{"compound": "monoclinic CGeHf6Si2Ta2", "space_group": "C2", "method": "DFT (r2SCAN)", "mean atomic volume [A^3/atom]": 17}
{"compound": "L12 Co3Cr", "method": "DFT (r2SCAN)", "mean atomic volume [A^3/atom]": 11}
{"compound": "KTaO3", "space_group": "Amm2", "method": "DFT (r2SCAN)", "mean atomic volume [A^3/atom]": 13, "measured": "KTaO3 (Pm-3m): volume = 12.69 Å³/atom (298 K, diffraction)"}
{"compound": "tetragonal ordered Cs1.5Na0.5LaRuO6", "space_group": "P-4m2", "method": "DFT (r2SCAN)", "mean atomic volume [A^3/atom]": 16}
{"compound": "tetragonal FGaMoO4", "space_group": "P4/nmm", "method": "DFT (r2SCAN)", "mean atomic volume [A^3/atom]": 13}
{"compound": "Zr2TiCo6P6", "space_group": "Fmmm", "method": "DFT (r2SCAN)", "mean atomic volume [A^3/atom]": 12}
{"compound": "cubic IrPt3", "space_group": "Pm-3m", "method": "r2SCAN+D3(BJ)", "mean atomic volume [A^3/atom]": 15}
{"compound": "alpha-tin", "space_group": "Fd-3m", "method": "MACE-MPA-0 (machine-learned potential)", "mean atomic volume [A^3/atom]": 36, "measured": "volume = 34.19 Å³/atom (diffraction)"}
{"compound": "tetragonal Cu2NiRh", "space_group": "I-4m2", "method": "PET-OMat-S (machine-learned potential)", "mean atomic volume [A^3/atom]": 12}
{"compound": "orthorhombic AgCo2Cu4In3", "space_group": "Amm2", "method": "DFT (PBEsol)", "mean atomic volume [A^3/atom]": 15}
{"compound": "BeCd3S4", "space_group": "I-42m", "method": "PET-OMAD-S (machine-learned potential)", "mean atomic volume [A^3/atom]": 22}
{"compound": "rhombohedral CoGe2PdSi2", "space_group": "R3m", "method": "r2SCAN+rVV10", "mean atomic volume [A^3/atom]": 15}